Q: What does r²SCAN give for Ta3IrNi3Si5 (#160)?
A: The average DOS within approximately ±0.4 eV of the Fermi level is 0.383 states/eV per atom.

Task: estimate the mBEEF result for Sr2PtAl (R3m) (+1.2% biaxial strain in the (0001) plane).
Answer: cell volume per atom 34.5 Å³ per atom

Q: What does r²SCAN give for Mo2As2P (Cm)?
A: The formation energy is -0.37 eV/atom.

Task: estimate the HSE06 result for Ni8As2P (C2/m).
Answer: cell volume per atom 11.3 Å³ per atom

Task: estimate the PBEsol result for AlAsO4 (aluminum arsenate) (#20).
Answer: electron effective mass m* 0.55 m₀

Q: What does r²SCAN give for Os2Ir (#12)?
A: The average DOS within approximately ±0.2 eV of the Fermi level is 0.768 states/eV per atom.

Q: What does r2SCAN+rVV10 give for Mg3La3CoPd2 (#189)?
A: The cell volume per atom is 23.0 Å³ per atom.

Task: estimate the r²SCAN result for BaNi4InO7 (F-43m) (spins up-up-down-down).
Answer: net magnetization 0.00 μ_B/atom

Measurements on Ti2O3 (R-3c) find a volume of 10.53 Å³/atom (diffraction).
Q: What does MACE-MPA-0 (machine-learned potential) give for Ti2O3 (titanium(III) oxide) (#206)?
A: The cell volume per atom is 10.7 Å³ per atom.

Q: What does r²SCAN give for Hf4Pd2AgAu5 (I4mm) (I4mm order with 50% unlike pairs)?
A: The theoretical density is 15.66 g/cm^3, the nearest-neighbor distance averaged over all atoms is 2.833 angstrom, the a-axis length is 4.969 angstrom and the c is 17.35 angstrom.

Q: What does PBEsol give for GaGdO3 (Cmcm)?
A: The formation energy is -2.73 eV/atom.

Task: estimate the HSE06+BSE result for SbAlO3 (#160).
Answer: 589 nm refractive index with excitonic contributions included 2.410

Task: estimate the SevenNet-0 (machine-learned potential) result for Li3TaSSe3 (R3m).
Answer: modulus of rigidity (Hill average) 7.62 GPa, Young's modulus (Voigt–Reuss–Hill average) 19.10 GPa, elastic stiffness constant C11 24.29 GPa, elastic stiffness constant C12 7.40 GPa, elastic stiffness constant C13 9.09 GPa and elastic stiffness constant C33 17.09 GPa

Task: estimate the AM05 result for Cu3Sn2Sb (#123).
Answer: formation energy 0.21 eV/atom

Q: What does PBEsol give for RhCo2Ni (#25) (biaxial ε_∥ = +0.75%, (001) plane)?
A: The mean in-plane stress (negative in compression) is 3.180 GPa.

Q: What does PBEsol+DMFT give for TaTi2Se6 (#12) (biaxial ε_∥ = -3.6%, (001) plane)?
A: The largest lasting magnetic moment of any d shell in the paramagnetic regime is 0.108 μ_B, the instantaneous d-shell moment (maximum over sites) is 1.504 μ_B and the quasiparticle mass enhancement factor m*/m_b is 1.089.